- ScInAuAl (Pmmm, No. 47), in the ScInGaAl lattice: revTPSS (remark: doubtful) ⟨v_F⟩ 6.732 10⁵ m/s
- Mg3N2 (R-3c): HSE06 theoretical energy band gap 2.32 eV [experiment: Mg3N2 (Ia-3): band gap = 2.8 eV]
- CoNi₂In₃ (P4/mmm, No. 123): HSE06 formation energy -0.14 eV per atom
- NbMo₂CrO₆ (R3, No. 146): vdW-DF-cx (remark: doubtful) N(E) within ~0.2 eV of E_F 0.303 states/eV per atom, spin polarization near the Fermi level -38.86 %, maximum local spin moment 2.199 Bohr magnetons
- EuMn₂As₂ (P-3m1, No. 164): PBEsol (remark: not the ground state) N(E) within ~0.2 eV of E_F 0.943 states/eV per atom, spin polarization near the Fermi level 35.66 %, maximum local spin moment 6.622 Bohr magnetons
- Mg2Pd2Al (Immm), +1.5% uniaxial strain along [001]: PBEsol N(E) within ~0.2 eV of E_F 0.380 states/eV per atom, strain energy per atom 0.947 meV per atom, σ_uniaxial (tensile > 0) 1.242 GPa
- Ti2NbC2Si (P63mc): N12 formation energy -0.85 eV per atom
- VPd₆In (P4/mmm, No. 123): r2SCAN mean atomic volume 15.2 Å³/atom
- SrMgAl₂Ge₂ (P-3m1, No. 164): PBEsol+SOC (remark: doubtful: it includes the strain energy of another functional's geometry) formation energy -0.30 eV per atom
- In₄AlPAs₄ (R3m, No. 160), -2% [11-20] uniaxial strain: PBEsol0 theoretical smallest valence-to-conduction band gap at the same k-point 1.509 eV, strain energy per atom 3.093 meV per atom, σ_uniaxial (tensile > 0) -1.924 GPa
- CsNaS2 (Imm2): LDA lowest zone-centre optic mode frequency (negative when imaginary) 84.31 cm⁻¹
- Ti₃Pt₄ (I4/mmm, No. 139), +0.8% [100] uniaxial strain: HSE06 mean atomic volume 15.9 Å³/atom
- Sb₂S₂Te (R3m, No. 160): vdW-DF2 conduction-band effective mass 0.33 m_e
- SrNiF₆ (R-3m, No. 166): HSE06 theoretical energy band gap 3.75 eV
- ZnHgS2 (Pmn21), -0.75% biaxial strain in the (001) plane: PBEsol theoretical energy band gap 0.47 eV
- Hf₂WPd (P4/mmm, No. 123), +4.5% [110] uniaxial strain: rev-vdW-DF2 mean atomic volume 18.4 Å³/atom